Experiment gives HgS (F-43m) an optical gap of 0.54 eV (film, absorption edge from transmission and reflection). At the hybrid DFT (HSE06) level, β-HgS (F-43m) shows a computed energy band gap of 0.4 eV.
At the hybrid DFT (HSE06) level, PtPdCo3 (Imm2) shows a computed energy band gap of 0.0 eV.
Measurements on MgAlB4 (phase not stated) find a band gap of 0 eV (a metal, no gap). At the hybrid DFT (HSE06) level, MgAlB4 (P6/mmm) (1 + 1 superlattice) shows a computed energy band gap of 0.0 eV.
At the DFT (PBEsol) level, In8BiSb (P-3m1) (1 + 1 superlattice) shows a computed energy band gap of 0.0 eV.
According to DFT (r2SCAN), SrAgIn2Sn (I4mm) has a computed energy band gap of 0.0 eV.
According to HSE06+D3(BJ), HfZrTi2Te8 (P2/m) (1 + 1 superlattice) has a computed energy band gap of 0.0 eV.
At the DFT (r2SCAN) level, YbPdPtPb (P4/mmm) (3 + 3 superlattice) (remark: 4f levels left out) shows a computed energy band gap of 0.0 eV.
When SnS2 (P-3m1) is measured, the band gap is 2.28 eV (single crystal, 300 K, indirect, XPS and IPES). According to DFT (r2SCAN), SnS2 (Fd-3m) has a computed energy band gap of 1.5 eV.
According to DFT-LDA, Hf2ZrN (Cmmm) has a computed energy band gap of 0.0 eV.
According to DFT (r2SCAN), Hf4AgHgN2 (P-3m1) (2 + 2 superlattice) has a computed energy band gap of 0.0 eV.
According to hybrid DFT (HSE06), MgZnPd6Cu4 (P-3m1) (1 + 1 superlattice) has a computed energy band gap of 0.0 eV.
At the HSE06+D3(BJ) level, a sheet of Ni3GaTe2 (two layers, parallel, Te over Te) shows a computed energy band gap of 0.0 eV.
Experimentally, AuAl (P21/m) has a band gap of 0 eV (monoclinic B31, metallic, no gap). According to hybrid DFT (HSE06), AuAl (P2_1/m) has a computed energy band gap of 0.0 eV.
At the DFT-LDA level, cubic perovskite SrNbO3 shows a computed energy band gap of 0.0 eV.
Experimentally, NbSe2 (P63/mmc) has a band gap of 0 eV (a metal, no gap). According to DFT-LDA, niobium(IV) selenide (NbSe2) (R-3m) has a computed energy band gap of 0.0 eV.
At the hybrid DFT (HSE06) level, RbKNb2O6 (Amm2) (2 + 2 superlattice) shows a computed energy band gap of 3.8 eV.